Computed values

| formula | space group | case | theory | remark | electron affinity χ [eV] | experiment |
|---|---|---|---|---|---|---|
| InSe | R3m | 2D form, 2 layers thick | DFT (LDA) | - | 4.94 | InSe (layered, R3m): electron affinity = 4.45 eV (few layers) |
| 2H-WSSe | P6_3mc | 2D form, 2 layers thick | PBE+D3(BJ) | doubtful | 3.28 | - |
| HfTiAs2Br2 | Pm | 2D form, 1-layer-thick film | rVV10 | doubtful | 3.87 | - |
| alpha-quartz SiO2 | P3221 | (0001) surface, 7.3 Å film | DFT-PBE | - | 4.41 | SiO2 (amorphous): electron affinity = 0.9 eV (300 K, approximate) |
| GeSiO4 | Pc | (010) slab, t_film = 21.2 Å | HSE06@PBE | - | 4.51 | - |
| wurtzite GaAs | P6_3mc | (10-10) slab, t_film = 3.5 Å | DFT (LDA) | - | 3.69 | GaAs (F-43m): electron affinity = 4.07 eV (300 K) |
| SnSi5 | P3m1 | (11-20) slab, film thickness: 4.0 Å, termination: H | revPBE | - | 2.85 | - |
| alpha-cristobalite-like CO2 | - | (100) slab, t_film = 6.1 Å | DFT-PBEsol | - | 4.45 | - |
| Pb3SnSeTe3 | P4/mmm | (110) slab, t_film = 16.1 Å | DFT-PBE | - | 4.00 | - |
| Sn2SSe | Pmc2_1 | 2D form, 3 layers thick | PBE0@PBE | doubtful | 3.23 | - |
| 1T-HfS2 | - | 2D form, 3 layers thick | r²SCAN+rVV10 | - | 5.23 | - |
| SnPbGe2 | R3m | (11-20) surface, 4.5 Å film | PBE+D3(BJ) | - | 4.12 | - |
| Al2B3As5 | R3m | (11-20) slab, t_film = 3.6 Å | DFT-PBEsol | - | 4.04 | - |
| BiSb3Se2TeS3 | - | 2D form | DFT-PBEsol | doubtful | 4.61 | - |
| antifluorite Li2S | Fm-3m | (110) surface, 6.0 Å film | RPBE | - | 1.52 | - |
| AgNO2 | Imm2 | 2D form, 3 layers thick | r²SCAN+D4 | - | 5.41 | - |
| InAl2As3 | P3m1 | (11-20) surface, 4.2 Å film | HSE06@PBE | - | 3.36 | - |
| Ga6Se3Te2S | - | 2D form | revPBE | doubtful | 3.38 | - |
| Mg3ZnO4 | R-3m | (11-20) slab, t_film = 4.5 Å | DFT-PBEsol | - | 3.69 | - |
| BN | Fmm2 | 2D form, 2 layers thick | r²SCAN+rVV10 | - | 1.32 | BN (cubic, F-43m): electron affinity = -0.3 eV |
| InGaAlP3 | Cm | (010) slab, t_film = 6.0 Å | MS2 | - | 4.84 | - |
| alpha-GeTe | R3m | (11-20) surface, 12.5 Å film | DFT-r2SCAN | - | 4.04 | GeTe (R3m): electron affinity = 4.2 eV (2e+20 carriers per cm³, from Al-Al2O3-GeTe junction, tunnelling) |
| In2TeS | - | 2D form | PBE+D3(BJ) | - | 3.62 | - |
| YAuGe | P6_3mc | (11-20) slab, t_film = 8.9 Å | DFT-r2SCAN | - | 3.79 | - |